First-principles data

HSE06 run on BiCd3I3 (Pm) finished: theoretical band gap = 0.7 eV
GGA-PBEsol run on AlCuIrNb (F-43m) finished: theoretical band gap = 0.0 eV
optB88-vdW run on 4H-Ag (P63/mmc), -2% biaxial strain in the (0001) plane finished: theoretical band gap = 0.0 eV; vs experimental value: unstrained Ag (Fm-3m): band gap = 0 eV (a metal, no gap)
HISS run on CCdN2 (R-3m), uniaxial strain ε = +1.5% along [11-20] finished: theoretical band gap = 4.2 eV
rev-vdW-DF2 run on ScIn3AlN5 (R3m), +3% uniaxial strain along [1-100] finished: theoretical band gap = 0.4 eV
GGA-PBEsol run on AgBiSr (I41md), under 1 GPa finished: theoretical band gap = 0.0 eV
r2SCAN+D3(BJ) run on LiMgP (R-3m) finished: theoretical band gap = 1.9 eV; vs experimental value: LiMgP (cubic MgAgAs type (C1b, half-Heusler), F-43m): band gap = 2.3 eV (powder, 300 K, UV-Vis diffuse reflectance)
SCAN+rVV10 run on A15 Ta3Au (Pm-3n), +1% uniaxial strain along [001] finished: theoretical band gap = 0.0 eV; vs experimental value: unstrained Ta3Au (A15, Pm-3n): band gap = 0 eV (a metal, no gap)